DFT results

HSE12s run on Ag2HgGeS4 (Pmn2_1, orthorhombic), on the lattice of Ag2HgGeSe4 finished: computed band gap = 1.29 eV
r²SCAN0 run on Ag2CdSiSe3Te (Cm), at 1 GPa finished: computed band gap = 2.11 eV
DFT-LDA run on Ge8Bi2AsP3 (Pm, monoclinic) finished: computed band gap = 0.00 eV
HSE06 hybrid DFT run on Sr4Ca2SnGeSe8 (C2/m, monoclinic) finished: computed band gap = 2.29 eV
DFT (PBEsol) run on In4HgSe3 (P2/c, monoclinic), on the lattice of In4HgTe3 finished: computed band gap = 0.00 eV
DD-r²SCANH run on Sc2O3 (Pbca), +1.2% biaxial strain in the (100) plane finished: computed band gap = 6.58 eV; vs observed: unstrained Sc2O3 (Ia-3): optical gap = 5.65 eV (polycrystal, Tauc analysis of the UV absorption edge)
HISS run on FeCo3Pt (P2_1/m, monoclinic), +1.5% biaxial strain in the (001) plane, other dimensions held finished: computed band gap = 0.00 eV
HSE06 hybrid DFT run on tantalum pentoxide (Cmmm, orthorhombic) finished: computed band gap = 3.68 eV; vs observed: Ta2O5 (phase not stated): band gap = 4.0 eV (approximate)
HSE06 hybrid DFT run on InGa3P4 (P3m1, trigonal) finished: computed band gap = 1.76 eV
HSE06@PBE run on Zn2SnHfO6 (R3, rhombohedral) finished: computed band gap = 4.56 eV
ωB97X run on SnGe5S2Se4 (C2/m, monoclinic) finished: computed band gap = 4.00 eV
HISS run on Ti3WCo2Ge3 (Amm2, orthorhombic) finished: computed band gap = 0.00 eV
WC run on TiNi2Si6 (Immm), +2% biaxial strain in the (010) plane finished: computed band gap = 0.00 eV
LMBJ run on BaSrSe2O8 (P-3m1, trigonal), on the lattice of BaSrS2O8 finished: computed band gap = 6.80 eV
HSE06+D3(BJ) run on SnPt4Se10 (C2/m, monoclinic), at 3 GPa finished: computed band gap = 0.00 eV
HSE06 hybrid DFT run on Zn2LaAuTe4 (P2/m, monoclinic), at 1 GPa (remark: doubtful) finished: computed band gap = 0.25 eV
DFT-LDA run on FeCuGa2 (P4/mmm, tetragonal), -2.4% uniaxial strain along [001] (remark: doubtful: it relaxed to a cell whose proportions differ from the given one's by over 8%) finished: computed band gap = 0.00 eV
HSE06 hybrid DFT run on SrMgYTaO6 (F-43m, cubic) finished: computed band gap = 4.70 eV
r2SCAN meta-GGA run on Cu3TaS3Te (R3m, rhombohedral), +1% uniaxial strain along [1-100] finished: computed band gap = 1.76 eV
N12 run on InFeTa2O8 (Cm, monoclinic) finished: computed band gap = 0.47 eV
HISS run on NiCo4Ge2 (R-3m, rhombohedral) finished: computed band gap = 0.00 eV
r2SCAN meta-GGA run on ytterbium(II) iodide (Pnnm, orthorhombic), +5.4% shear strain between [001] and [100] (remark: doubtful: two programs disagree under PBEsol; 4f levels left out) finished: computed band gap = 4.06 eV
DFT (PBEsol) run on CaSrSTe (R3m, rhombohedral) finished: computed band gap = 1.33 eV
r²SCANh run on Pb2CdSTe2 (I4/mmm, tetragonal) finished: computed band gap = 0.67 eV